Calculated properties

Task: estimate the revPBE result for hexagonal WC (P-6m2, no. 187) (using the WN cell parameters).
Answer: electronic density of states near the Fermi level (within about 0.2 eV) 0.127 states/eV per atom

Task: estimate the LDA (VWN) result for MoZr4N5 (Immm).
Answer: electronic density of states near the Fermi level (within about 0.2 eV) 0.442 states/eV per atom

Task: estimate the DFT-PBE result for BaCdMoWO₈ (I-4, no. 82).
Answer: calculated smallest direct gap 2.723 eV

Q: What does rVV10 give for PbZrO₃ (P4mm, no. 99) (biaxial ε∥ = +1.2%, (100) plane)?
A: The cell volume per atom is 15.2 Å³/atom.
In experiments on unstrained PbZrO3 (Pbam), the volume is 14.27 Å³/atom (100 K, diffraction).

Task: estimate the HSE06@PBE result for BaSnO₂ (P4/nmm, no. 129).
Answer: calculated energy gap 2.51 eV

Q: What does DFT-PBEsol give for δ-TiCu (P4/mmm) (remark: without LO-TO splitting)?
A: The highest optical phonon frequency at Γ is 246 1/cm.

Task: estimate the hybrid DFT (HSE06) result for Y₄Sc₃InN₈ (P2/m, no. 10).
Answer: calculated energy gap 1.40 eV

Q: What does PW91 give for ZnPbSeTe (P3m1, no. 156)?
A: The hole effective mass (harmonic mean over directions) is 0.393 m_0.

Q: What does AM05 give for Si₂CO₆ (C222, no. 21) (pressurized to 5 GPa) (remark: doubtful)?
A: The hole effective mass (harmonic mean over directions) is 2.132 m_0.

Q: What does DFT-PBE give for GaIn2BAs4 (Cm) (at 4 GPa)?
A: The a is 14.89 angstrom, the b-axis lattice constant is 3.944 angstrom, the c-axis lattice parameter is 6.844 angstrom, the density is 5.632 g/cm3, the average nearest-neighbor distance is 2.310 angstrom and the average As-site bond length (first coordination sphere) is 2.398 angstrom.

Task: estimate the DFT-PBE result for a 2D form of TiSnS₂Se₂.
Answer: electronic density of states near the Fermi level (within about 0.2 eV) 0.232 states/eV per atom

Q: What does DFT (LDA) give for PbSrZr₂O₆ (Fm-3m, no. 225)?
A: The isotropic shear modulus μ (Hill approximation) is 91.78 GPa, the Hill Young's modulus EH is 235.3 GPa, the C11 is 361.7 GPa, the C12 is 88.87 GPa and the C44 is 70.05 GPa.

Q: What does HSE06@PBE give for MgInAlO₄ (Imma, no. 74) (+2% [001] uniaxial strain, lateral dimensions fixed)?
A: The calculated smallest direct gap is 4.184 eV.

Task: estimate the rev-vdW-DF2 result for MoReSn₂S₈ (Pmm2, no. 25) (+1% [001] uniaxial strain, lateral dimensions fixed).
Answer: electronic density of states near the Fermi level (within about 0.4 eV) 0.349 states/eV per atom, E(ε) − E(0) 0.731 meV per atom and uniaxial tensile stress (negative in compression) 1.209 GPa

Q: What does DFT-PBEsol give for Ta₂Fe₃Ga (P6₃/mmc, no. 194)?
A: The electronic density of states near the Fermi level (within about 0.4 eV) is 0.844 states/eV per atom, the spin polarization around the Fermi energy is 14.41 % and the largest single-site spin moment (m_max) is 1.590 Bohr magnetons.

Task: estimate the WC result for VMoGeSi₃ (Amm2, no. 38).
Answer: electronic density of states near the Fermi level (within about 0.2 eV) 0.372 states/eV per atom

Q: What does PBE+U give for K₂Mn₂Ta₄O₁₃ (C2/m, no. 12)?
A: The cell volume per atom is 14.9 Å³/atom.

Q: What does DFT-PBE give for Au2BiSbS4 (Cc) (+1.5% uniaxial strain along [001])?
A: The average nearest-neighbor distance is 2.395 angstrom and the minimum first-shell coordination distance d_min of Bi is 2.541 angstrom.

Task: estimate the SevenNet-l3i5 (machine-learned potential) result for Co₄Rh₃Al₇ (P3m1, no. 156).
Answer: cell volume per atom 13.9 Å³/atom

Task: estimate the PET-OMAD-S (machine-learned potential) result for InGaN2 (P-6m2).
Answer: cell volume per atom 13.1 Å³/atom

Task: estimate the DFT-PBEsol result for InGaNSb (R3m, no. 160) (biaxial ε∥ = +1%, (0001) plane).
Answer: electronic density of states near the Fermi level (within about 0.2 eV) 0.194 states/eV per atom and mean in-plane stress (negative in compression) 1.328 GPa

Task: estimate the DFT-PBEsol result for Sn₂SSe (R-3m, no. 166) (using the Pb₂SSe cell parameters).
Answer: isotropic shear modulus μ (Hill approximation) 28.26 GPa, Hill Young's modulus EH 68.95 GPa, C11 76.59 GPa, C12 19.41 GPa, C13 27.49 GPa and C33 67.27 GPa

Task: estimate the PET-OMAD-S (machine-learned potential) result for SnGe (F-43m) (at 4 GPa) (remark: without LO-TO splitting).
Answer: highest optical phonon frequency at Γ 247 1/cm

Task: estimate the HSE06@PBE result for YSbO₄ (I4₁/amd, no. 141).
Answer: calculated energy gap 4.28 eV

Task: estimate the DFT (r2SCAN) result for Th3Al2 (P4/mbm) (+3% biaxial strain in the (001) plane).
Answer: wavenumber of the lowest-lying optical phonon at the Brillouin zone centre (negative if imaginary) 35.13 1/cm

Task: estimate the DFT (r2SCAN) result for NbWO5 (I4mm).
Answer: formation energy from the elements -2.39 eV atom⁻¹

Task: estimate the DFT (LDA) result for MgZn₂O₃ (P3m1, no. 156) (P3m1 ordering, 17% unlike pairs).
Answer: formation energy from the elements -2.00 eV atom⁻¹

Task: estimate the MACE-MPA-0+D3(BJ) (machine-learned potential) result for wurtzite CdS (P6₃mc, no. 186) (+3% uniaxial deformation along [11-20]).
Answer: E(ε) − E(0) 1.961 meV per atom and uniaxial tensile stress (negative in compression) 0.878 GPa

Task: estimate the PBE+U result for SnSiO₄ (Cmmm, no. 65).
Answer: cell volume per atom 10.2 Å³/atom

Q: What does DFT-PBEsol give for Li₂TaNbO₆ (R3, no. 146) (biaxial ε∥ = -0.8%, (0001) plane)?
A: The strain along the (0001) plane normal is 0.492 %.

Task: estimate the DFT (LDA) result for WS₂ (P6₃/mmc, no. 194) (-0.75% uniaxial deformation along [1-100]) (remark: doubtful).
Answer: me* 0.48 m_0

Task: estimate the DFT-PBE result for Na₂ZnO₂ (Ibam, no. 72).
Answer: cell volume per atom 13.8 Å³/atom